Computed values

At the r2SCAN level, Ru$_{2}$CoAgAl$_{6}$ (space group Amm2, orthorhombic) (at 15 gigapascals) shows a longest Ag bond length in the first coordination shell of 3.031 angstrom and a dilatation ΔV/V of -7.413 %.
According to HSE06, La4Y2C3Se3 (space group C2/m) has a formation energy per atom of -1.2 eV per atom.
At the HSE06 level, KCdInCl$_{6}$ (space group P312, trigonal) (at the lattice parameters of RbCdInCl$_{6}$) (remark: doubtful) shows a hole effective mass m$_{h}$* harmonically averaged over directions of 6.963 m0.
According to rev-vdW-DF2, BrI (space group P6$_{3}$/mmc, hexagonal) has a density ρ of 3.602 g/cc, a mean NN distance of 3.005 angstrom, an a of 5.205 angstrom and a minimum distance from I to any other atom of 3.005 angstrom. In experiments on BrI (Cmc21), the density is 4.42 g/cm³ (298 K).
According to LDA, CoNiGeSi (space group Pm, monoclinic) has a near-Fermi-level density of states (DOS, window half-width ≈ 0.2 eV) of 0.352 states/eV per atom.
According to rev-vdW-DF2, Al3B5N8 (space group P-6m2) (at 6 GPa) has an average volume per atom of 10 Å³ per atom.
According to HSE06, Y2Ru2O7 (space group Fd-3m) (-0.5% uniaxial strain along [001]) (remark: doubtful: the cells may be in different spin or electronic states, so their differences needn't come from the stated change) has a total magnetic moment per atom of 0.0 μ_B/atom.
At the PBEsol level, CrRhF$_{6}$ (space group P$\bar{3}$1c, trigonal) shows a formation energy per atom of -2.0 eV per atom.
At the optB88-vdW level, TaF$_{5}$ (space group P4/n, tetragonal) shows an average volume per atom of 13 Å³ per atom. Experiment gives TaF5 (C2/m) a volume of 14.23 Å³/atom (diffraction).
At the PET-OMat-S (machine-learned potential) level, Fe$_{3}$GaGe$_{2}$ (space group P6/mmm, hexagonal) shows an average volume per atom of 14 Å³ per atom.
At the r2SCAN level, Hf$_{5}$TaNbC$_{3}$ (space group P3m1, trigonal) shows a formation energy per atom of -0.5 eV per atom.
According to PBEsol, SnC (space group R3m, rhombohedral) has a computed band gap E$_{g}$ of 0.8 eV.
According to vdW-DF2, La2NiGaO6 (space group C2/m) (no spin) (remark: doubtful: it includes the strain energy of another functional's geometry) has a total energy minus that of the run with ferromagnetic starting moments of 189.4 meV per Ni atom.
According to HSE06+D3(BJ), C$_{16}$H$_{4}$I$_{4}$P$_{4}$ (space group P$\bar{1}$, triclinic) (at 1.5 gigapascals) has a computed band gap E$_{g}$ of 1.5 eV.
At the HSE06 level, Au$_{7}$Pt$_{2}$ (space group P$\bar{3}$1m, trigonal) shows an average volume per atom of 17 Å³ per atom.
At the r2SCAN level, ZrSnSi$_{2}$O$_{8}$ (space group I$\bar{4}$, tetragonal) (-3% isotropic strain within the (001) plane) shows an out-of-plane strain ε$_{⊥}$ for the (001) orientation of 3.564 %.
At the HSE06 level, NaNbSe$_{2}$ (space group P$\bar{6}$m2, hexagonal) (at the lattice parameters of NaNbS$_{2}$) shows a computed minimum direct energy gap of 1.890 eV.
According to r2SCAN, SeO$_{3}$ (space group R$\bar{3}$c, rhombohedral) has a K$_{0}$ of 144 GPa.
At the MS2 level, SrCuSF (space group P4/nmm, tetragonal) shows a computed band gap E$_{g}$ of 1.9 eV. Experiment gives SrCuSF (P4/nmm) a band gap of 3.1 eV.
At the TPSS level, Ca$_{2}$NCl (space group R$\bar{3}$m, rhombohedral) (+1.5% shear, axes [1$\bar{1}$00] and [11$\bar{2}$0]) shows a computed minimum direct energy gap of 2.371 eV.
According to PET-OMat-S (machine-learned potential), ReO3-type WO$_{3}$ (+4.5% shear, axes [110] and [001]) has an elastic strain energy of 6.567 meV/atom and a shear stress τ of 3.054 GPa.
According to WC, C10H10Cl4N2Pt (space group C2/m) (at 3 GPa) has a computed minimum direct energy gap of 0.914 eV.
At the HSE06 level, MnCu$_{4}$S$_{5}$ (space group I$\bar{4}$, tetragonal) (remark: doubtful: it includes the strain energy of another functional's geometry) shows a formation energy per atom of -0.2 eV per atom.
At the PBEsol+SOC level, UPS (space group I4/mmm, tetragonal) (remark: doubtful) shows a total magnetic moment per atom of 0.3 μ_B/atom. Experiment gives UPS (P4/nmm) a saturation moment per atom of 0.3467 μB (5 K, spontaneous moment from easy-axis magnetisation).